PET-MAD-S 1.6 (machine-learned potential) run on hexagonal Na3Sb in P63/mmc finished: cell volume per atom = 29.0 Å³ per atom [measured: volume = 29.48 Å³/atom (diffraction)]
DFT (LDA) run on rock-salt HfC in Fm3̄m finished: average DOS within approximately ±0.2 eV of the Fermi level = 0.143 states/eV per atom
DFT-PBEsol run on NiAs-type SnCu in P63/mmc, at 6 GPa finished: intrinsic resistivity at 300 K = 4.7 μΩ cm
DFT-PBEsol run on tetragonal GaAl₂As₂Sb in I4̄m2 finished: elastic constant C13 = 47.28 GPa, elastic constant C33 = 97.05 GPa, elastic constant C44 = 44.54 GPa, Hill-averaged Poisson ratio = 0.265, HV (empirical estimate) = 5.367 GPa, longitudinal wave velocity of the polycrystalline aggregate = 5.029 km/s
PBE+D3(BJ) run on cubic Lu-Li compound LuLi in Pm3̄m, fixed LuAu cell finished: average DOS within approximately ±0.2 eV of the Fermi level = 0.995 states/eV per atom, average band velocity magnitude at EF = 3.247 10⁵ m/s, directionally averaged bare plasma frequency = 3.980 eV, ρ0λ averaged over transport directions = 11.91 10⁻¹⁶ Ω m²
PET-OMat-S+D3(BJ) (machine-learned potential) run on CaC2-type BaO₂, at 7.5 GPa finished: cell volume per atom = 15.5 Å³ per atom [measured: BaO2 (I4/mmm) at ambient pressure: volume = 16.33 Å³/atom (diffraction)]
DFT-PBE run on AuIn2 in Fm-3m finished: average DOS within approximately ±0.2 eV of the Fermi level = 0.350 states/eV per atom, average band velocity magnitude at EF = 11.69 10⁵ m/s, VRH shear modulus G = 17.57 GPa, E_VRH = 47.41 GPa, elastic constant C11 = 73.77 GPa, elastic constant C12 = 41.88 GPa
WC run on β-PbO2 in P42/mnm, at 6 GPa finished: cell volume per atom = 14.1 Å³ per atom [measured: PbO2 (P42/mnm) at ambient pressure: volume = 13.88 Å³/atom (diffraction)]
PET-OMAD-S (machine-learned potential) run on hexagonal La-Ga compound LaGa₂ in P6/mmm finished: lowest zone-centre optic mode frequency (negative when imaginary) = -40.16 cm^-1
DFT-r2SCAN run on tetragonal TiSiN in I4̄m2 finished: average DOS within approximately ±0.2 eV of the Fermi level = 0.705 states/eV per atom
DFT (LDA) run on NaCl-type RbH finished: Hill-averaged Poisson ratio = 0.290, longitudinal wave velocity of the polycrystalline aggregate = 3.154 km/s, polycrystalline shear wave velocity = 1.716 km/s, Debye temperature (elastic) = 199.2 K
rev-vdW-DF2 run on cubic BN in F4̄3m finished: cell volume per atom = 5.9 Å³ per atom [measured: volume = 5.91 Å³/atom (diffraction)]
DFT-PBEsol run on tetragonal Ti-Ru-Ag-Al compound TiRuAgAl in I4̄m2 (remark: without LO-TO splitting) finished: highest optical phonon frequency at Γ = 323 cm^-1
DFT-PBEsol run on C54 TiSi₂, -0.75% strain applied along the [010] axis finished: electron-phonon coupling constant λ = 0.267, 300 K electron mean free path = 12.61 nm
DFT-PBEsol run on trigonal hafnium zirconium carbide (Hf₂ZrC₃) in P3̄m1 finished: cell volume per atom = 12.4 Å³ per atom
Tersoff (force field) run on trigonal Ge₅Si in P3m1, under biaxial strain of +0.75% in the (112̄0) plane finished: ΔE vs. the undeformed cell = 1.388 meV per atom, half-trace of the in-plane stress tensor (compression negative) = 1.321 GPa